First-principles data

formula; space group; case; method; remark; result; experiment
L10 FeNi; -; -; r2SCAN meta-GGA; not the ground state; "density of states within about 0.4 eV of the Fermi level 0.924 states/eV per atom; spin polarisation near the Fermi level 10.40 %; largest spin moment on one atom 3.051 μB"; FeNi (alloy, Fm-3m): ordered moment 2.6 μB (for Fe, neutron diffuse scattering)
PdYP; P-6m2; -; DFT (PBEsol); -; volume 18.4 Å³ per atom; -
InAl2Ni5; Cmmm; -; DFT (PBEsol); -; density of states within about 0.2 eV of the Fermi level 0.496 states/eV per atom; -
Al3Se4; R-3m; lattice fixed to that of In3Se4; r2SCAN-L; -; density of states within about 0.2 eV of the Fermi level 0.194 states/eV per atom; -
Al7P4Sb3; R3m; -; DFT (PBEsol); -; volume 24.0 Å³ per atom; -
AmOBr (americium oxybromide); -; freestanding sheet, biaxially strained in plane by +0.75%; PBEsol+U; -; electron affinity 4.84 eV; -
Pt7Cr3; C2/m; -; r2SCAN meta-GGA; -; energy of formation -0.32 eV per atom; -
Ir3MnLa2As4; P-4m2; -; PBEsol+DMFT; -; calculated band gap 0.00 eV; -